Simulation summary

compound	space group	case	theory	remark	result	experimental value
GeSi3	No. 160	neutral missing Ge atom, +1.5% equibiaxial strain in (0001) ∥ cubic {111}, supercell size: 28 atoms	hybrid DFT (HSE06)	doubtful	net μ_spin per cell 0.500 Bohr magnetons; maximum local spin moment 0.159 Bohr magnetons	-
ferroelectric orthorhombic ZrO2	-	F substituting for O (3-fold site), dopant: F, 12.5%	DFT (PBE)	doubtful: the run may have ended in a false, metastable or unconverged electronic or spin state	net μ_spin per cell 0.000 Bohr magnetons; maximum local spin moment 0.000 Bohr magnetons	-
Si5C	Imm2	(100) surface, 5.3 Å film	DFT (PBE)	doubtful: it includes the strain energy of another functional's geometry	γ_surf 1.39 J/m²	-
TiSi2-type TiGe2 (0 1 0) surface	-	t_film = 6.4 Å	SevenNet-0 (machine-learned potential)	-	γ_surf 0.82 J/m²	-
LaLuN2 (1 1 0) surface	No. 123	t_film = 7.5 Å	DFT (PBEsol)	doubtful: it includes the strain energy of another functional's geometry	γ_surf 0.72 J/m²	-
CoFe3 (1 1 0) surface	No. 123	t_film = 4.0 Å	DFT (PBEsol)	-	magnetic moment 2.40 μB per atom	-
ScTaO4	No. 7	N substituting for O (site 1 of 4), dopant: N, 6.25%	DFT (r2SCAN)	-	net μ_spin per cell 0.998 Bohr magnetons; maximum local spin moment 0.536 Bohr magnetons	-
Ti3Mo3Al2C4	No. 156	neutral missing Ti atom (site 2 of 3), pure-element reservoirs, 48-atom supercell	RPBE	doubtful: it includes the strain energy of another functional's geometry	E_form 3.56 eV	-
Ag2In2SeS3	No. 5	-	SevenNet-0 (machine-learned potential)	-	Voigt–Reuss–Hill shear modulus 11.47 GPa; VRH-averaged elastic modulus E 31.82 GPa; Γ-point frequency of the computational cell's topmost phonon branch 285.0 cm⁻¹; alloy formation enthalpy from the I-42d parent compounds AgInSe2 and AgInS2 1.901 meV atom⁻¹; Hill-averaged Poisson ratio 0.387; polycrystalline longitudinal sound velocity 3.561 km s⁻¹	-
C	-	B substituting for C in a sheet, under +2% of biaxial strain in its plane, 12.5% B	DFT (r2SCAN)	doubtful	calculated largest energy gap near the Fermi level 0.600 eV	-
MgCdZn2O4	No. 156	neutral missing O atom (next to 1 Mg and 3 Zn), supercell size: 32 atoms	HSE06@PBE	-	calculated largest energy gap near the Fermi level 1.043 eV; calculated energy gap between occupied and unoccupied states 1.043 eV	-
WReO6	No. 123	-	DFT (PBE)	-	average DOS within approximately ±0.4 eV of the Fermi level 0.170 states/eV per atom	-
Hf3Ge2	No. 127	-	RPBE	-	average DOS within approximately ±0.4 eV of the Fermi level 0.631 states/eV per atom	-
layered LiTiO2 (11-20) surface	-	t_film = 5.8 Å	DFT (LDA)	doubtful: it includes the strain energy of another functional's geometry	γ_surf 2.13 J/m²	-
orthorhombic SnSe	No. 62	two-dimensional structure, number of layers: 2	DFT (LDA)	-	CBM depth below vacuum 3.79 eV	SnSe (orthorhombic (GeS-type, Pnma)): electron affinity 4.03 eV ((100) face, photoemission plus optical absorption)
GeSiO4	Cmmm	Bi substituting for Si, 1 in 4	PBE+D3	-	calculated largest energy gap near the Fermi level 0.668 eV; calculated energy gap between occupied and unoccupied states 0.000 eV	-
Ni4AgZn5	No. 123	Fe substituting for Ni (site 2 of 2), dopant: Fe, 25%	DFT (LDA)	-	average DOS within approximately ±0.4 eV of the Fermi level 0.460 states/eV per atom; near-EF spin polarization -21.44 %; net μ_spin per cell 2.277 Bohr magnetons; maximum local spin moment 2.493 Bohr magnetons	-
Sn2GeSiO8	Cmm2	Bi substituting for Sn (site 1 of 2), 1 in 8	DFT (r2SCAN)	-	maximum local spin moment 0.128 Bohr magnetons	-
Fe	-	slab model of the (001) surface, slab thickness of about 10 Å	DFT (LDA)	-	work function φ 4.28 eV	-
Al5GaN6	No. 12	-	PW91	doubtful: it includes the strain energy of another functional's geometry	ΔEf -1.04 eV per atom	-
InAuNiSn	P3m1	(11-20) surface, 4.1 Å film	DFT (PBEsol)	doubtful: the k-mesh, or the interpolation on it, may be too coarse	average DOS within approximately ±0.2 eV of the Fermi level 0.534 states/eV per atom	-
α-cristobalite SiO2	-	-	DFT (PBEsol)	-	average volume per atom 14.9 Å³/atom	volume 14.40 Å³/atom (338 K, diffraction)
antifluorite Na2S	Fm-3m	(111) surface, 11.3 Å film	MACE-MPA-0 (machine-learned potential)	-	γ_surf 0.31 J/m²	-
Bi2O2BrCl	No. 74	two-dimensional structure, number of layers: 2	r2SCAN+D3(BJ)	-	energy of cleavage 0.35 J/m²	-
CoCu3	No. 166	-	MEAM (force field)	-	Voigt–Reuss–Hill shear modulus 57.57 GPa; VRH-averaged elastic modulus E 154.8 GPa; c11 263.3 GPa; c12 124.3 GPa; c13 112.6 GPa; c33 264.1 GPa	-
rock-salt PbSe	Fm-3m	(110) surface, 13.2 Å film	RPBE	-	valence band maximum below the vacuum level 4.50 eV	-
In3P2Sb	No. 156	Te substituting for Sb, sublattice concentration 1/4	DFT (PBE)	doubtful	substitution energy E_sub -0.25 eV	-
β1-NiZn	P4/mmm	(110) surface, 9.4 Å film	WC	doubtful: it includes the strain energy of another functional's geometry	γ_surf 1.91 J/m²	-
FeCo2 (11-20) surface	No. 187	t_film = 7.3 Å	SevenNet-0 (machine-learned potential)	-	γ_surf 2.16 J/m²	-
6H-CdI2	No. 164	two-dimensional structure, number of layers: 4	PBE+D3(BJ)	-	calculated band-gap energy 2.20 eV	bulk CdI2 (hexagonal): band gap 3.47 eV
corundum-type Ti2O3 (0001) surface	-	t_film = 6.9 Å	DFT (PBEsol)	-	work function φ 3.13 eV	Ti2O3 (R-3c): work function 3.9 eV (single crystal, (10-12) face, UHV cleaved)
PdNiSi2	No. 11	-	DFT (PBE)	-	average DOS within approximately ±0.2 eV of the Fermi level 0.326 states/eV per atom	-